Simulation summary

According to vdW-DF, a (11-20) slab of ZnAl3C3 (space group R3m) (8.4 Å film) has a calculated band gap of 0.00 eV.

According to GGA-PBE, Al4AsP3O16 (space group I-4) has a calculated band gap of 4.85 eV.

Experiment gives bulk CsCl (CsCl type, Pm-3m) a band gap of 8.3 eV (mostly low-temperature values). At the r2SCAN meta-GGA level, the (110) surface of α-CsCl (space group Pm-3m) (5.6 Å film) shows a calculated band gap of 5.12 eV.

At the DFT-LDA level, the (110) surface of MnCrGe2 (space group Fm-3m) (6.2 Å film) shows a calculated band gap of 0.00 eV.

At the GGA-PBE level, LaY3Al4O12 (space group Im-3m) shows a calculated band gap of 2.99 eV.

At the PBEsol0 level, Cd2HgSe3 (space group P3m1) shows a calculated band gap of 1.18 eV.

According to r2SCAN meta-GGA, the (10-10) surface of Li3Al2GaO6 (space group P31m) (9.3 Å film) has a calculated band gap of 2.58 eV.

According to vdW-DF-C09, a sheet of ScGe2SbSe5 (space group P3m1) (2 layers) has a calculated band gap of 0.00 eV.

In the lab, bulk Ta2O5 (phase not stated) shows a band gap of 3.9 eV. According to HSE06@PBE, a (010) slab of Ta2O5 (space group Pmmn) (19.7 Å film) has a calculated band gap of 2.90 eV.

Experimentally, MoO3 (Pnma) has a band gap of 3.2 eV (orthorhombic alpha-MoO3). At the optB88-vdW level, α-MoO3 shows a calculated band gap of 1.84 eV.

At the r2SCAN meta-GGA level, a slab cut parallel to the (110) plane of AlSb (about 9 Å thick, with As for the outermost Sb) shows a calculated band gap of 1.06 eV.

According to HSE06 hybrid DFT, ordered Sn0.75Si0.25 (space group P-4m2) has a calculated band gap of 0.17 eV.

At the GGA-PBEsol level, a (100) slab of HfZr2Ti3N6 (space group C2/m) (9.3 Å film) shows a calculated band gap of 0.00 eV.

According to GGA-PBE, a (11-20) slab of ordered Ga0.5Al0.5As0.5Sb0.5 (space group R3m) (6.4 Å film) has a calculated band gap of 0.18 eV.

At the AM05 level, a (100) slab of InAl2PAs2 (space group Imm2) (8.2 Å film) shows a calculated band gap of 1.20 eV.

According to DFT-LDA, a slab cut parallel to the (001) plane of NiAl (about 10 Å thick (on the ordered crystal's own axes), with Sn for the outermost Al) has a calculated band gap of 0.00 eV.